DFT results

When CoSi31B16P16 [C2] is calculated with r2SCANh, the calculated energy gap is 0.51 eV. As measured, CsTe2O6 (R-3m) has a band gap of 1.36 eV (powder, diffuse reflectance). We ran HSE on CsTe₂O₆ [R-3m] and found that its calculated energy gap is 1.76 eV. As measured, Sr2SiS4 (P21/m) has a band gap of 4.35 eV (monoclinic P21/m, powder, diffuse reflectance). When Sr₂SiS₄ [P2₁/m] is calculated with an optimally tuned hybrid with spin-orbit coupling, the calculated energy gap is 4.86 eV. When TlLaP₂Se₆ [P2₁/c] is calculated with HSE, the calculated energy gap is 2.71 eV. We ran HSE on ScMoO₄ [P-1] and found that its calculated energy gap is 1.92 eV. We ran r2SCAN+rVV10 on ordered HgSe₀.₇₅S₀.₂₅ [P-4m2] and found that its calculated energy gap is 0.00 eV. When AgCuHgSnSe4 [I-4] is calculated with HSE, the calculated energy gap is 0.25 eV. When Be₇HgSi₈As₄P₁₂ [P1] is calculated with HSE, the calculated energy gap is 1.44 eV. When CuVO₃ [R3c] is calculated with HSE, the calculated energy gap is 1.37 eV. We ran r²SCAN on YNi₃P₂ [C2/m] and found that its calculated energy gap is 0.00 eV. When MgSn(BO₃)₂ [R-3] is calculated with DD-RSH-CAM with spin-orbit coupling, the calculated energy gap is 7.85 eV. When ordered Hf₀.₇₅Ti₀.₂₅O₂ [I-42m] is calculated with HSE, the calculated energy gap is 5.16 eV. We ran an optimally tuned hybrid with spin-orbit coupling on Li₂MgZrO₄ [I-4m2] and found that its calculated energy gap is 5.77 eV. When ScSiTe3 [P-31m] is calculated with HSE, the calculated energy gap is 1.24 eV. When Cu6TaNbS8 [P-4m2] is calculated with r²SCAN, the calculated energy gap is 1.87 eV. When MgSb₂Se₄ [C2/m] is calculated with HSE, the calculated energy gap is 1.55 eV.